cadmium(II) chloride (CdCl2) (R-3m); HSE06@PBE; theoretical direct band gap: 4.914 eV; vs lab value: band gap = 6.4 eV (single crystal, near-normal-incidence reflectance)
antifluorite disodium selenide, +3% uniaxial strain along [001]; HSE06+D3(BJ); theoretical direct band gap: 2.953 eV